Calculated properties

Q: What does WC give for inverse Heusler Mn$_{2}$CoGe (space group F-43m, cubic) (under biaxial strain of -1.5% in the (001) plane)?
A: The magnetic moment is 0.8 μB per atom.
In experiments on unstrained Mn2CoGe (F-43m), the saturation moment per atom is 0.7475 μB (polycrystal, 5 K, SQUID).

Task: estimate the SCAN+rVV10 result for C$_{8}$H$_{12}$N$_{4}$ (space group P-1, triclinic) (remark: doubtful).
Answer: hole mass (harmonic mean over directions) 8.358 m_e

Task: estimate the DFT (r2SCAN) result for B2 K4 Li1 Na1 P4 (space group Cm, monoclinic) (at 1 GPa).
Answer: onset of strong absorption (10 per μm) 2.652 eV, reflectance at 589 nm 20.67 %, refractive index at 589 nm 2.667, extinction coefficient at 589 nm 0.000, refractive index at 193 nm 1.755 and extinction coefficient at 193 nm 1.211

Task: estimate the DFT (r2SCAN) result for pyrite-type stannic oxide (sheared by +3.38% between the [110] and [001] axes).
Answer: electron effective mass 0.17 electron masses
Experiment gives unstrained SnO2 (P42/mnm) an electron mass of 0.3 m_e (density-of-states).

Q: What does r2SCAN+D3(BJ) give for C30H36Br2N2O4 (space group P-1) (at 1.5 GPa) (remark: doubtful: two programs disagree under rVV10)?
A: The lattice constant a is 4.033 Å, the lattice constant b is 8.332 Å and the lattice constant c is 18.36 Å.
In experiments on C30H36Br2N2O4 (P-1), a = 4.681, b = 8.334, c = 18.206 Å (153 K, X-ray diffraction, on the paper's own axes).

Q: What does MACE-MPA-0+D3(BJ) (machine-learned potential) give for C3H3BrN2Se3 (space group P21/m) (remark: doubtful: it relaxed to a cell whose proportions differ from the given one's by over 8%; without LO-TO splitting)?
A: The highest zone-center phonon is 3069 cm⁻¹.

Task: estimate the DFT (PBEsol) result for In1 La1 Se4 Tl1 Y1 (space group P2/m, monoclinic) (fixed LaTlInBiSe$_{4}$ cell).
Answer: hole mass (harmonic mean over directions) 0.258 m_e

Q: What does AM05 give for CsCl-type titanium aluminide (remark: doubtful: the cell is unstable against strain in DFT)?
A: The elastic constant C11 is 89.17 GPa, the elastic constant C12 is 134.7 GPa and the elastic constant C44 is 79.10 GPa.

Q: What does DFT (r2SCAN) give for Au2 Ca3 Mg2 P4 (space group P-3m1, trigonal) (sheared by +3.6% between the [0001] and [1-100] axes)?
A: The mean distance to the nearest neighbour is 2.643 Å, the shortest distance from P to its first shell of neighbours is 2.447 Å and the longest distance from P to its first shell of neighbours is 3.059 Å.

Task: estimate the DFT (PBEsol) result for ordered Zr$_{1.5}$Ti$_{1.5}$Ga (space group P-6m2, hexagonal).
Answer: volume 18 Å³ per atom

Task: estimate the HSE06+D3 result for ordered In$_{0.25}$Al$_{0.75}$S (space group P6$_{3}$mc, hexagonal).
Answer: lattice constant a 3.622 Å, lattice constant c 32.59 Å, density 2.905 g/cm³, mean distance to the nearest neighbour 2.358 Å, shortest distance from Al to its first shell of neighbours 2.319 Å and longest distance from Al to its first shell of neighbours 2.580 Å

Task: estimate the HSE06+D3 result for S2 Sb2 Se1 (space group R-3m, rhombohedral).
Answer: calculated band gap 1.0 eV
As measured, S2 Sb2 Se1 (alloy, Pnma) has a band gap of 1.42 eV (film, optical transmission).

Q: What does DFT (PBEsol) give for Ba2 F6 Ni1 (space group I4/mmm, tetragonal)?
A: The formation energy is -3.1 eV per atom.

Q: What does r2SCAN+D3(BJ) give for As2 Cu1 Lu1 Zn1 (space group P3m1, trigonal) (remark: doubtful: it includes the strain energy of another functional's geometry)?
A: The formation energy is -0.8 eV per atom.

Task: estimate the hybrid DFT (HSE06) result for Ca1 F1 O1 (space group C2/m, monoclinic).
Answer: elastic Debye temperature 525.8 K

Task: estimate the HSE12s result for ordered TiP$_{0.5}$Sb$_{0.5}$ (space group P6$_{3}$/mmc, hexagonal) (-2% uniaxial strain parallel to [11-20]).
Answer: volume 17 Å³ per atom

Task: estimate the DFT (LDA) result for Ge3 Se4 (space group C2/m, monoclinic) (under biaxial strain of -0.8% in the (010) plane).
Answer: density of states within about 0.2 eV of the Fermi level 0.369 states/eV per atom

Task: estimate the optB88-vdW result for ordered Ga$_{0.5}$Al$_{0.5}$P (space group R3m, rhombohedral) (fixed GaAlAs$_{2}$ cell).
Answer: electron effective mass 0.11 electron masses

Task: estimate the PBEsol+SOC result for URh2Ge2 (space group P4/nmm) (remark: not the ground state; doubtful).
Answer: magnetic moment 0.2 μB per atom

Q: What does r2SCAN+SOC give for ordered In$_{2}$Se$_{0.5}$S$_{0.5}$ (space group R-3m, rhombohedral) (at 4 GPa)?
A: The density of states within about 0.4 eV of the Fermi level is 0.330 states/eV per atom.

Task: estimate the HSE06+D3(BJ) result for C$_{22}$H$_{12}$Se$_{4}$ (space group P-1, triclinic) (fixed C$_{22}$H$_{12}$S$_{4}$ cell).
Answer: calculated band gap 2.1 eV

Task: estimate the HSE06+D3(BJ) result for Ti4S2Se5Te (space group P3m1) (remark: doubtful: it includes the strain energy of another functional's geometry).
Answer: formation energy -1.3 eV per atom

Task: estimate the DFT (r2SCAN) result for B1 Se4 Y5 (space group I4/m, tetragonal).
Answer: volume 23 Å³ per atom

Task: estimate the hybrid DFT (HSE06) result for Cs2NaYbCl6 (space group Fm-3m) (-1.2% biaxial strain in the (001) plane).
Answer: density 3.676 g/cm³, mean distance to the nearest neighbour 2.826 Å, shortest distance from Cl to its first shell of neighbours 2.569 Å, longest distance from Cl to its first shell of neighbours 2.825 Å and strain normal to the (001) plane 0.709 %

Task: estimate the DFT (LDA) result for C8H4N2Se2 (space group P21/c) (remark: doubtful).
Answer: electron effective mass 4.17 electron masses

Task: estimate the DFT (PBEsol) result for Pb3 Se5 Te1 Zn3 (space group P3m1, trigonal) (remark: doubtful).
Answer: mean electronic relative permittivity 9.249 and long-wavelength refractive index (mean over directions) 3.041

Q: What does hybrid DFT (HSE06) give for Hf7 O16 Pb2 (space group R-3, rhombohedral)?
A: The lattice constant a is 6.355 Å, the lattice constant c is 26.76 Å, the density is 10.22 g/cm³, the mean distance to the nearest neighbour is 2.107 Å, the shortest distance from O to its first shell of neighbours is 2.026 Å and the longest distance from O to its first shell of neighbours is 2.746 Å.

Task: estimate the DFT (r2SCAN) result for trinickel aluminide (Ni$_{3}$Al) (space group Cmmm, orthorhombic) (remark: doubtful).
Answer: mean Fermi velocity 2.460 10⁵ m/s

Q: What does hybrid DFT (HSE06) give for Rb1 S2 Sc1 (space group P6$_{3}$/mmc, hexagonal) (fixed CsScS$_{2}$ cell)?
A: The calculated smallest direct gap is 3.330 eV and the hole mass (harmonic mean over directions) is 0.584 m_e.

Task: estimate the DFT (r2SCAN) result for Co2 Mn1 Ni1 (space group I-4m2, tetragonal) (fixed WCo$_{2}$Ni cell).
Answer: magnetic moment 2.0 μB per atom

Task: estimate the SCAN result for F6 Pd1 Ta1 (space group Fm-3m, cubic) (at 4 GPa).
Answer: calculated band gap 0.0 eV

Q: What does HSEsol give for Ag1 Fe1 Se4 Sn1 (space group Imma, orthorhombic) (under biaxial strain of +1% in the (001) plane)?
A: The largest spin moment on one atom is 1.371 μB.